DFT (PBEsol) gives monoclinic Br1 P1 Ru2 S2 in P2₁, monoclinic (under biaxial strain of +0.75% in the (001) plane) (remark: doubtful: the average over energy may be far from the value at the Fermi level itself, and can even change the other way) a density of states within about 0.4 eV of the Fermi energy of 0.215 states/eV per atom.
r2SCAN+rVV10 gives In3Ga3N4Sb2 in P3m1 a density of states within about 0.4 eV of the Fermi energy of 0.211 states/eV per atom.
DFT (PBEsol) gives orthorhombic Cd1 Cu1 Mg1 O3 in Cmcm, orthorhombic (remark: doubtful) a density of states within about 0.4 eV of the Fermi energy of 0.325 states/eV per atom.
LAK predicts that HfNb3O8 in Cmmm has a density of states within about 0.4 eV of the Fermi energy of 0.531 states/eV per atom.
DFT (PBEsol) gives hexagonal Fe1 O3 S1 Sc2 in P-6m2, hexagonal (↑↓↑↓ spin stacking of (0001) planes) a density of states within about 0.4 eV of the Fermi energy of 0.281 states/eV per atom, a maximum site-projected spin moment of 3.115 μB and an energy relative to the ferromagnetically initialized state of -0.24 meV per Fe atom.
MS2 predicts that orthorhombic Ag3 In1 O2 in Cmce, orthorhombic (under biaxial strain of -1.5% in the (100) plane) has a density of states within about 0.4 eV of the Fermi energy of 0.112 states/eV per atom.
DFT (PBEsol) gives trigonal Al2 As3 In4 N3 in P3m1, trigonal a density of states within about 0.4 eV of the Fermi energy of 0.118 states/eV per atom.
DFT-LDA predicts that Ta2NbCo9 in P-3m1 (+3% uniaxial strain along [11-20]) has a density of states within about 0.4 eV of the Fermi energy of 1.156 states/eV per atom.
PW91 gives monoclinic Al8 C3 Ge3 in C2/m, monoclinic a density of states within about 0.4 eV of the Fermi energy of 0.217 states/eV per atom.
DFT (PBE) gives rhombohedral ordered CoGe₀.₆₂₅Si₀.₃₇₅ in R3, rhombohedral (under an applied pressure of 3 GPa) a density of states within about 0.4 eV of the Fermi energy of 0.448 states/eV per atom.
SCAN predicts that Au2CuSn3 in C2/m (-3.6% biaxial strain in the (100) plane) has a density of states within about 0.4 eV of the Fermi energy of 0.343 states/eV per atom.
DFT (PBEsol) gives Ge2Si9C in P3m1 (-0.8% biaxial strain in the (0001) plane) a density of states within about 0.4 eV of the Fermi energy of 0.086 states/eV per atom, an E_strained − E_unstrained of 1.706 meV per atom and a mean in-plane normal stress in the tension-positive convention of -1.733 GPa.
LAK gives SnGe in P2 a density of states within about 0.4 eV of the Fermi energy of 0.364 states/eV per atom.
DFT (PBE) gives trigonal B5 Ga1 N5 P1 in P3m1, trigonal (under biaxial strain of -1.2% in the (0001) plane) a density of states within about 0.4 eV of the Fermi energy of 0.048 states/eV per atom, an E_strained − E_unstrained of 4.332 meV per atom and a mean in-plane normal stress in the tension-positive convention of -7.324 GPa.
vdW-DF-cx gives cubic palladium diselenide (under biaxial strain of +3% in the (010) plane) a density of states within about 0.4 eV of the Fermi energy of 0.558 states/eV per atom.
DFT-LDA gives monoclinic Mo1 Nb1 S5 Te3 W2 in Pm, monoclinic (under biaxial strain of -1% in the (001) plane) a density of states within about 0.4 eV of the Fermi energy of 0.386 states/eV per atom, an E_strained − E_unstrained of 2.358 meV per atom and a mean in-plane normal stress in the tension-positive convention of -1.988 GPa.
r2SCAN meta-GGA predicts that HgMnSSe in R3m has a density of states within about 0.4 eV of the Fermi energy of 0.257 states/eV per atom and a maximum site-projected spin moment of 2.852 μB.
DFT (PBEsol) gives trigonal Re1 S1 Se1 in P3m1, trigonal a density of states within about 0.4 eV of the Fermi energy of 0.701 states/eV per atom.
DFT (PBEsol) predicts that hexagonal In1 S4 Sn1 Ta2 in P-6m2, hexagonal has a density of states within about 0.4 eV of the Fermi energy of 0.341 states/eV per atom.
r2SCAN meta-GGA gives rhombohedral Be3 Ti1 in R-3m, rhombohedral (+1.6% strain applied along the [11-20] axis) a density of states within about 0.4 eV of the Fermi energy of 0.334 states/eV per atom, a spin polarization ratio near the Fermi energy of 0.12 % and a maximum site-projected spin moment of 0.753 μB.
optB88-vdW gives trigonal Pt3 S1 Se9 V2 in P3m1, trigonal a density of states within about 0.4 eV of the Fermi energy of 0.480 states/eV per atom, a spin polarization ratio near the Fermi energy of 65.69 % and a maximum site-projected spin moment of 1.566 μB.
PBE+D3(BJ) gives hexagonal Mo2 Re1 S8 V1 in P-6m2, hexagonal (under biaxial strain of +2% in the (0001) plane) a density of states within about 0.4 eV of the Fermi energy of 0.337 states/eV per atom, a maximum site-projected spin moment of 0.611 μB, an E_strained − E_unstrained of 8.104 meV per atom and a mean in-plane normal stress in the tension-positive convention of 4.058 GPa.
DFT (PBE) predicts that HfZrNbN3 in P-3m1 (+1% uniaxial strain along [11-20]) has a density of states within about 0.4 eV of the Fermi energy of 0.399 states/eV per atom, an E_strained − E_unstrained of 0.943 meV per atom and a uniaxial stress (tension positive) of 2.825 GPa.
Measurements on unstrained Ag1 Mn3 N1 (Pm-3m) find an ordered moment of 3.1 μB (powder, for Mn, 4.2 K, neutron diffraction). DFT (PBE) gives tetragonal Ag1 Mn3 N1 in P-4m2, tetragonal (under biaxial strain of -1% in the (001) plane) a density of states within about 0.4 eV of the Fermi energy of 0.809 states/eV per atom, a maximum site-projected spin moment of 3.130 μB, an E_strained − E_unstrained of 2.082 meV per atom and a mean in-plane normal stress in the tension-positive convention of -2.371 GPa.